PBEsol predicts that AgGaSe2 [P-4m2] has a formation energy of -0.4 eV/atom. In experiments on AgGaSe2 (I-42d), the formation enthalpy is -239.4 kJ/mol, or -0.6203 eV/atom (298 K, EMF).
HSE06 predicts that chalcopyrite ZnSiP$_{2}$ has a calculated band gap of 2.0 eV. In the lab, ZnSiP2 (I-42d) shows a band gap of 2.1 eV (chalcopyrite).
r²SCAN+D3(BJ) predicts that Sn$_{3}$S$_{5}$Se [P31m] (ε$_{biax}$ = -0.75% in the (0001) plane) has a strain normal to the (0001) plane of 0.581 %.
r2SCAN predicts that In$_{3}$GaAl$_{2}$P$_{2}$As$_{4}$ [P1] has a mean electron effective mass of 0.09 m_e.
r2SCAN predicts that ordered Mg$_{0.5}$Zn$_{0.5}$Hf$_{0.25}$Zr$_{1.75}$ [I4mm] (+3% [001] uniaxial strain) has a mean transverse strain of -1.170 %.
r2SCAN predicts that NiIn2 [Fm-3m] (+2% biaxial strain in the (001) plane, other dimensions held) has a lowest optical phonon at the zone centre (negative if imaginary) of 124.5 cm⁻¹.
HSE06 predicts that LaPd$_{2}$Ga [R$\bar{3}$m] has a bulk modulus of 88 GPa.
LDA gives CuAl$_{4}$Si [R$\bar{3}$m] a density of states within about 0.2 eV of the Fermi level of 0.303 states/eV per atom.
HSE06 gives chalcopyrite CuInS$_{2}$ [I$\bar{4}$2d] (+3% (001) biaxial strain, out-of-plane dimension fixed) (remark: without LO-TO splitting) a highest zone-center phonon frequency of 308 cm-1. Experimentally, unstrained CuInS2 (I-42d) has a highest zone-centre phonon of 328 cm⁻¹ (infrared spectroscopy).
r2SCAN predicts that Hf$_{6}$N$_{2}$O [P$\bar{3}$1m] (at a pressure of 5 GPa) has a volume of 15 Å³/atom.
r2SCAN gives Ti3InN [Pm-3m] (-1% biaxial strain in the (001) plane) an energy relative to the unstrained cell of -3.556 meV/atom and a mean in-plane stress, positive in tension of 1.571 GPa.
HSE06 predicts that Ba5SrTe2Se4 [C2/m] (remark: without LO-TO splitting) has a highest zone-center phonon frequency of 151 cm-1.
PBEsol predicts that Y$_{2}$InN [R$\bar{3}$m] has an elastic Debye temperature of 343.8 K.
LAK predicts that RbBaBi [P6$_{3}$/mmc] has a volume of 45 Å³/atom.
MACE-MPA-0 (machine-learned potential) predicts that ordered Cd$_{0.5}$Zn$_{0.5}$GeBi$_{2}$ [I$\bar{4}$] has a volume of 34 Å³/atom.
PBEsol gives ScAgSSe [Cm] (-3% (010) biaxial strain, out-of-plane dimension fixed) (remark: without LO-TO splitting) a highest zone-center phonon frequency of 324 cm-1.